Computed values

Calculations on a C atom (bonded to 2 H and 2 C) of intact adsorbed (2,4-dimethylpentadienyl)(ethylcyclopentadienyl)ruthenium on dried non-crystalline SiO2 with strained, surface-exposed Si and free OH at an areal density of 1.4 nm⁻² (adsorbed at an areal density of 0.69/nm²) with PBEsol ΔSCF on r2SCAN+rVV10 geometries (remark: its lab check passed, but had no case like this; one small patch, and a learned potential made the glass; the surface is metastable, as it has a lower form) yield a C 1s core-level binding energy (CLBE, from the surface's pre-adsorption vacuum level, aligned to one measured peak) of 292.20 eV. Calculations on H_i in a-In-Zn-O (In:Zn = 2:1) (mean over 4 sites with 2 In around the hydroxyl's O) with DFT-HSE06 (remark: a learned potential made the glass; not checked against measurements) yield an Ea,min (single proton hop to another O, q = +1) of 0.91 eV. With DFT-r2SCAN, we obtain for w-AlN with Ca at 6.25% of the metal sites and charge-balancing vacancies at 2.08% of the N sites (fully relaxed, single Al45Ca3N47 SQS) a longitudinal acoustic velocity along c (open circuit) of 10.25 km/s. With r2SCAN+rVV10, we obtain for monolayer H-MoTe2 on a polar monolayer of α-In2Se3-type Ga2S3 (1×1 on 1×1 cells, the polar layer strained to fit, the polar layer's dipole towards H-MoTe2, which lies on its fourfold side) (remark: not checked against measurements) a K-point valence band edge referenced to the upper vacuum level of -5.082 eV, a share of the VBM partial charge density in layer 1 from the bottom of 0.00 %, a share of the VBM partial charge density in layer 2 from the bottom of 100 %, a K-point conduction-band minimum (CBM) measured from the upper-surface vacuum level of -3.888 eV, a projected weight of the lowest-energy conduction band state on layer 1 from the bottom of 0.00 % and a projected weight of the lowest-energy conduction band state on layer 2 from the bottom of 100 %. Calculations on a vacancy of N in β-Si3N4 in P63/m (charge -2, spin 1/2, on the N site with 3 Si at a mean 1.74 Å, about Cs symmetry, nucleus: N with 3 Si at 1.71 to 1.81 Å, 3.79 Å from the atom with the most spin, mean of 2 alike) with DFT-HSE06 yield a nitrogen-14 hyperfine interaction tensor eigenvalue closest to zero of 3.34 MHz, a principal component of A(¹⁴N) with the second-largest magnitude of 3.43 MHz, a largest-magnitude principal component of the nitrogen-14 hyperfine interaction of 4.74 MHz and a part of the ¹⁴N hyperfine constant a_iso due to core-electron spin polarization of -0.16 MHz. Calculations on the aqueous reaction of water with the SiO2 model cluster Si(OSiH3)3-OH that breaks the Si–O bond (associative mechanism, in pure water, 3 extra water molecules treated explicitly) with LC-ωPBE-D3(BJ)/SMD//B3LYP-D4 (remark: this method missed its lab check; the change with temperature is unreliable) yield a log₁₀(k_TST/s⁻¹) per bond (pure H₂O, 80 °C) of -0.7 and a log₁₀(k_TST/s⁻¹) per bond (pure H₂O, 160 °C) of 0.0. With DFT-PBEsol, we obtain for Ti3AlC2 in P63/mmc a length of lattice vector a of 3.0506 Å and a lattice parameter c of 18.5007 Å. In experiments on it, a = 3.072 Å (hexagonal MAX phase (312), synchrotron powder XRD). With one-shot HSE06 on r2SCAN+rVV10 orbitals and geometries, we obtain for a free-standing (101) film of 8 cation layers cut from tetragonal (P42/nmc) HfO2 (indexed on a 3.6 × 3.6 × 5.2 Å cell, with 4 × (O replaced by 2 F) on each face per 45 Å² cell) (remark: not checked against measurements) an energy of the uncleaved crystal above the bulk monoclinic phase (space group P21/c) of 155.5 meV per cation.